Calculated properties

C4H6S4 in P21/c
functional: r²SCAN+rVV10
volume: 12.5 Å³ per atom
observed: volume = 13.47 Å³/atom (293 K, diffraction)

ZrScP4 in P6/mmm
functional: hybrid DFT (HSE06)
volume: 16.3 Å³ per atom

SC16 GaAs in Pa-3, +1.6% biaxial strain in the (001) plane
functional: bond-order (force field)
volume: 20.9 Å³ per atom
observed: unstrained GaAs (F-43m): volume = 22.59 Å³/atom (diffraction)

La2YBiSb in Pmc21
functional: PET-MAD-S 1.6 (machine-learned potential)
volume: 32.6 Å³ per atom